Calculated properties

## zircon VScO$_4$
r2SCAN results
cell volume per atom: 11.8 A^3/atom
experiment: volume 11.72 Å³/atom (diffraction)

## Al4NAs3 in Pmm2
PET-OMat-S (machine-learned potential) results
cell volume per atom: 19.5 A^3/atom